Si2 Ta1 (I4/mmm); RPBE; cell volume per atom: 15 Å^3/atom [measured: Si2 Ta1 (P6422): volume = 14.47 Å³/atom (diffraction)]
Rb1 Te1 Tl1 (Pnma); BLYP+D3(BJ); computed energy band gap: 1.2 eV
MnP-type PdGe (Pnma); PBEsol; heat of formation: -0.5 eV per atom
Sc1 Si2 V1 (Pmn21); PET-OMAD-S (machine-learned potential); min. optical phonon freq. at Γ (imag. as negative): 163.8 cm⁻¹
Ce2O3, (0001) film, about 12 Å thick, with S for the outermost O; PBEsol; spin polarization P close to the Fermi level: 72.08 %; maximum atom-resolved spin moment: 0.855 Bohr magnetons
LiBiCl2Br2 (Cmmm); MACE-MPA-0+D3(BJ) (machine-learned potential); heat of formation: -1.4 eV per atom
As2 Pd2 Sr1 (I4/mmm), (100) face, film 6.5 angstroms in thickness; LDA; vacuum work function: 4.1 eV
Ag2 Al5 Ni1 (Pmm2), (110) face, film 11.6 angstroms in thickness; PBEsol; average nearest-neighbour interatomic distance: 2.576 Å; film thickness (nucleus to nucleus): 9.737 Å; minimum distance between any two atoms: 2.392 Å
WNbO4 (P-6m2), neutral Nb interstitial, 24-atom cell; PBE+D3(BJ); density of electronic states g(E) within roughly 0.4 eV on either side of the Fermi level: 0.238 states/eV per atom
Bi3 Se4 (R-3m), P_Se (6-fold site), dopant: P, 6.25%; optB88-vdW (remark: doubtful); density of electronic states g(E) within roughly 0.4 eV on either side of the Fermi level: 0.303 states/eV per atom
Bi1 Na1 Te2 (R3m), (11-20) face, film 5.2 angstroms in thickness; LDA; computed energy band gap: 1.0 eV
lonsdaleite-type Sn, (10-10) face, 12.0-Å-thick slab passivated with hydrogen; PBEsol; slab thickness between the outermost non-H nuclei: 9.196 Å; shortest distance between non-H atoms: 2.811 Å